First-principles data

| formula | symmetry | case | method | remark | atomic volume [A^3/atom] | experimental value |
|---|---|---|---|---|---|---|
| LaYBi2 | P4/mmm | - | HSE06 | - | 34 | - |
| Al3N2As | I-4m2, tetragonal | +1.5% (001) biaxial strain | r2SCAN | - | 14 | - |
| SrCuTeO6 | P-31m, trigonal | - | r2SCAN | - | 14 | - |
| TiPt2Se3Te3 | P31m | -1.2% biaxial strain in the (0001) plane | rev-vdW-DF2 | - | 24 | - |
| SrWF6 | C2/m | - | PBEsol | - | 14 | - |
| ZnPo | P63mc | - | r²SCAN+SOC | - | 32 | ZnPo (F-43m): volume 31.39 Å³/atom (diffraction) |
| Pb2Mg2SSe3 | P4mm, tetragonal | - | PBEsol | - | 24 | - |
| UReB3 | P6_3/mmc, hexagonal | +1.2% (0001) biaxial strain | HSE06 | - | 11 | unstrained UReB3 (P63/mmc): volume 11.40 Å³/atom (diffraction) |
| In2Ga2PSb3 | P3m1 | -0.8% biaxial strain in the (0001) plane | SevenNet-0 (machine-learned potential) | - | 30 | - |
| Cr2Fe3Co2 | Cm, monoclinic | - | r2SCAN | doubtful: it relaxed to a cell whose proportions differ from the given one's by over 8% | 11 | - |
| Sc3CoGa3Ge2 | P-62m, hexagonal | - | PBEsol | - | 16 | - |
| VMoSi3C5 | P3m1, trigonal | - | SCAN+rVV10 | - | 11 | - |
| thortveitite-type magnesium diarsenate | C2/m, monoclinic | uniaxial strain ε = +2% along [010] | PBEsol | - | 12 | unstrained Mg2As2O7 (C2/m): volume 11.77 Å³/atom (diffraction) |
| SrPd2Si2 | P4/nmm | - | PBEsol | - | 18 | - |
| TaNbSn4 | I422 | +1.5% biaxial strain in the (110) plane | SevenNet-l3i5 (machine-learned potential) | - | 23 | - |
| Sn3SeTe2 | I4/mmm, tetragonal | - | r2SCAN | - | 31 | - |
| CsBe2I5 | C2, monoclinic | - | r2SCAN | - | 39 | - |
| Mn8Sn | I4/mmm | +1% uniaxial strain along [001] | PBEsol | - | 11 | - |
| inverse perovskite Sr3SnO | - | -1% (001) biaxial strain | r2SCAN | - | 27 | - |
| MgZnGa | P6_3/mmc, hexagonal | - | PET-OMat-S (machine-learned potential) | - | 18 | - |
| Cr4Fe2AlGa | Pmmn, orthorhombic | -3% (010) biaxial strain | r2SCAN | - | 11 | - |
| Ca2Ni3As | R-3m | - | PET-OMat-S (machine-learned potential) | - | 16 | - |
| CuPtNiGa | P4/nmm | - | HSE06 | - | 13 | - |
| Sr2HfPtO6 | C2/m | at 10 GPa | PBEsol | - | 12 | - |